Calculated properties

Q: What does DFT-PBEsol give for the RuCoNiAl (110) surface [F4̄3m, no. 216] (6.1 Å film)?
A: The mean distance to the nearest neighbour is 2.424 Å, the distance between the film's outermost nuclei is 4.326 Å and the shortest distance between two atoms is 2.373 Å.

Q: What does HSE06+D3(BJ) give for a two-dimensional structure of Bi₄InSbTe₉ [Cm, no. 8] (2 layers) (remark: doubtful)?
A: The ionization energy is 5.34 eV.

Task: estimate the PET-OMAD-S (machine-learned potential) result for ordered K₀.₇₅Na₀.₂₅H [Pm3̄m, no. 221] (remark: doubtful: the cell and its end members may not have kept one structure).
Answer: energy of mixing from NaH and KH in the Fm-3m structure 30.15 meV/atom

Task: estimate the DFT-PBEsol result for a thin (101)-oriented layer of MoNi (about 11 Å thick ({111} on the underlying cubic axes)).
Answer: calculated band gap 0.00 eV

Task: estimate the AM05 result for the ordered Mg₀.₂₅Zn₀.₇₅O (010) surface [Amm2, no. 38] (11.7 Å film) (remark: doubtful: the gap is so narrow that the bands may be crossed or inverted).
Answer: calculated smallest direct gap 0.095 eV
Measurements on Mg0.25Zn0.75O (alloy, wurtzite, P63mc) find a band gap of 3.8 eV (film, 300 K, optical absorption).

Task: estimate the PBE+D3(BJ) result for a two-dimensional structure of BiSbTe₃ [R3m, no. 160] (3 layers) (remark: doubtful).
Answer: electron affinity 4.33 eV

Task: estimate the DFT-PBEsol result for the Si₂GeN₄ (010) surface [P2₁/m, no. 11] (4.4 Å film).
Answer: ionization energy 5.76 eV

Q: What does PBE+D3(BJ) give for substitutional Cd on the In site (Cd_In) in ordered In₀.₅GaAl₀.₅O₃ [R3, no. 146] (1 in 4)?
A: The calculated widest gap near the Fermi level is 2.477 eV and the calculated gap between filled and empty levels is 0.000 eV.

Q: What does PBE+D3(BJ) give for ordered Cs₂.₅K₀.₅TeH [I4/mmm, no. 139]?
A: The transverse speed of sound in a polycrystal is 1.585 km/s and the elastic Debye temperature is 153.1 K.

Task: estimate the DFT-PBEsol result for the BeCd₂SSe₂ (010) surface [Imm2, no. 44] (6.1 Å film).
Answer: electron affinity 3.91 eV

Q: What does r2SCAN+rVV10 give for herzenbergite (stannous sulfide)?
A: The volume is 24.6 Å³ per atom.
Measurements on SnS (Pnma) find a volume of 24.19 Å³/atom (diffraction).

Task: estimate the PET-MAD-S 1.6 (machine-learned potential) result for the PtAs (112̄0) surface [P6₃/mmc, no. 194] (3.9 Å film).
Answer: surface energy 0.39 J/m²

Task: estimate the HSE06@PBE result for the ordered Hf₀.₅Zr₀.₅O₂ (010) surface [P2₁/m, no. 11] (3.6 Å film).
Answer: ionization energy 7.39 eV

Task: estimate the DFT-PBEsol result for neutral Li at an interstitial site (Liᵢ) in ordered Ga₀.₂₅Al₀.₇₅N [P4̄2m, no. 111] (under -3% of biaxial strain in the (001) plane, 32-atom cell, from the pure elements).
Answer: formation energy 2.46 eV

Q: What does DFT-PBEsol give for the PtPdSi (100) surface [I4̄m2, no. 119] (6.0 Å film) (remark: doubtful)?
A: The surface energy is 1.46 J/m².

Task: estimate the DFT (r2SCAN) result for the BaAu₂PbO₄ (010) surface [C2/m, no. 12] (3.8 Å film).
Answer: electron affinity 4.84 eV

Q: What does PET-OMat-S+D3(BJ) (machine-learned potential) give for HfCl₄ (hafnium(IV) chloride) [P2/c, no. 13]?
A: The bulk modulus is 11 GPa.

Q: What does PBEsol+D3(BJ) give for ordered AlAs₀.₇₅P₀.₂₅ [P4̄3m, no. 215] (remark: doubtful)?
A: The mean electronic relative permittivity is 9.108 and the long-wavelength refractive index (mean over directions) is 3.018.

Task: estimate the SevenNet-0+D3(BJ) (machine-learned potential) result for Sn7ZnO8 [Cm].
Answer: lowest optical phonon at the zone centre (negative if imaginary) 53.29 cm⁻¹

Q: What does DFT-PBEsol give for IrRh₂Sn [I4/mmm, no. 139]?
A: The density of states within about 0.2 eV of the Fermi level is 1.176 states/eV per atom and the mean Fermi velocity is 2.183 10⁵ m/s.

Q: What does PBE+D3(BJ) give for a neutral Se vacancy (site 1 of 4) in TiSn3Se8 [P-3m1] (36-atom cell, from the pure elements)?
A: The formation energy is 1.30 eV.

Q: What does DFT (LDA) give for a two-dimensional structure of ordered Sn₀.₅Ge₀.₅Se₂ [C2/m, no. 12] (1 layer)?
A: The cleavage energy is 0.32 J/m².

Q: What does DFT-PBEsol give for SrMgSe₂ [P4/mmm, no. 123]?
A: The elastic Debye temperature is 303.8 K.

Q: What does DFT-PBE give for Ti2HfVGe4Si4 [C222]?
A: The volume is 15.3 Å³ per atom.